First-principles data

When monoclinic NbTeF2 [C2/m] is calculated with r2SCAN+rVV10, the formation energy per atom is -2.20 eV atom⁻¹.

We ran r2SCAN on ZrGaGe6 [Pmma] and found that its calculated density is 6.02 g/cm^3, its cohesive energy per atom is 4.08 eV atom⁻¹ and its total density of states (TDOS) at EF is 0.357 per eV per atom.

When orthorhombic YNiHfN3 [Pnma] is calculated with r2SCAN, the calculated density is 8.87 g/cm^3, the energy relative to the most stable decomposition products is 46 meV/atom and the cohesive energy per atom is 6.26 eV atom⁻¹.

We ran r2SCANh on Ba2Sm2ZnMn2FeO10 [P-4m2] (remark: 4f levels left out) and found that its theoretical band gap Eg is 1.63 eV.

We ran r2SCAN on orthorhombic Hf2Ta2HgSi [F222] and found that its formation energy per atom is -0.20 eV atom⁻¹.

When rhombohedral CaNi3Se4 [R-3m] is calculated with r2SCAN, the calculated density is 6.01 g/cm^3, the energy relative to the most stable decomposition products is 87 meV/atom and the cohesive energy per atom is 4.02 eV atom⁻¹.

We ran r2SCAN+rVV10 on monoclinic Sn2VO4F [P2/m] and found that its theoretical band gap Eg is 0.37 eV.

When InGeSi [P-3] is calculated with r2SCAN, the total magnetic moment per atom is 0.00 μB/atom.

When monoclinic Mg2Cd5FeSn4O16 [C2] is calculated with r2SCAN+U (remark: the magnetic order is undecided), the total magnetic moment per atom is 0.14 μB/atom.

When hexagonal Ge2MoN4 [P63/mmc] (spin-paired calculation) is calculated with r2SCAN, the formation energy per atom is -0.35 eV atom⁻¹.

We ran r2SCAN+rVV10 on monoclinic ZnIr2S5 [P21/m] and found that its formation energy per atom is -0.60 eV atom⁻¹.

When monoclinic NaNdMnWO6 [P21] is calculated with HSE06 (remark: 4f levels left out), the theoretical band gap Eg is 3.28 eV.

When AlTa3N6 [Ibca] is calculated with r2SCAN, the theoretical band gap Eg is 1.54 eV.

We ran r2SCAN on orthorhombic Mg2ZnSeS2 [Cmc21] and found that its bulk elastic modulus is 61 GPa.

When tetragonal RuWO4N [P-421m] is calculated with r2SCAN+rVV10, the total magnetic moment per atom is 0.00 μB/atom.

We ran HSE06 on tetragonal Cu2TaIr3S8 [I-42m] and found that its Young's modulus E is 133 GPa, its shear modulus G is 50 GPa and its modulus of volume elasticity is 121 GPa.

When triclinic AgSbSe [P-1] is calculated with r2SCAN+rVV10, the total magnetic moment per atom is 0.00 μB/atom.

When hexagonal SmAlSF4 [P63/mmc] is calculated with r2SCAN+rVV10, the calculated density is 4.21 g/cm^3 and the energy relative to the most stable decomposition products is 209 meV/atom.

When orthorhombic AgSbTeS [Pnma] is calculated with vdW-DF3-opt2, the formation energy per atom is -0.10 eV atom⁻¹.

We ran r2SCAN on monoclinic Cu2PtSi [P21/m] and found that its formation energy per atom is -0.26 eV atom⁻¹.

We ran r2SCAN on tetragonal VMn4H5 [I4/m] and found that its shear modulus G is 65 GPa and its Young's modulus E is 165 GPa.

We ran r2SCAN on orthorhombic La7B [Cmcm] and found that its formation energy per atom is -0.06 eV atom⁻¹.

When tetragonal VTcO4 [I41md] (spin-paired calculation) is calculated with r2SCAN+U, the bulk elastic modulus is 273 GPa.

When tetragonal LuRu2Si2 [I4/mmm] is calculated with r2SCAN, the mean atomic volume is 16.1 Å³ per atom. As measured, it has a volume of 16.11 Å³/atom (diffraction).

We ran r2SCAN on tetragonal CuZr2O5 [I4/m] and found that its mean atomic volume is 11.0 Å³ per atom.

When tetragonal BaCuNbS4 [I-4] is calculated with r2SCAN, the calculated density is 4.09 g/cm^3, the energy relative to the most stable decomposition products is -3 meV/atom and the cohesive energy per atom is 4.83 eV atom⁻¹.

When tetragonal BaYCuFeO5 [P4mm] is calculated with r2SCAN+U, the calculated density is 6.10 g/cm^3 and the energy relative to the most stable decomposition products is -1 meV/atom.

We ran r2SCAN on the (111) surface of cubic Be4Ge5As6Po [F-43m] (remark: may be polar) and found that its specific surface energy is 0.81 J/m².

We ran r2SCANh on tetragonal CaCu2O2 [I41/amd] and found that its mean atomic volume is 13.0 Å³ per atom.

We ran r2SCAN on hexagonal FeAlB4 [P6/mmm] and found that its shear modulus G is 160 GPa and its Young's modulus E is 379 GPa.

When spinel Cu2GeO4 [I41/amd] is calculated with r2SCAN+U, the max. atomic moment is 0.71 Bohr magnetons, the Js is 0.00 T and the E(lowest non-FM order) − E(FM) is -13.3 meV per magnetic atom. In experiments on it, the ordered moment is 0.89 μB (for Cu, roughly, at 2 K, by neutron diffraction, on a powder).

We ran HSE06 on Ca3CrO4 [Pmmm] and found that its max. atomic moment is 2.65 Bohr magnetons, its Js is 0.00 T and its E(lowest non-FM order) − E(FM) is -327 meV per magnetic atom.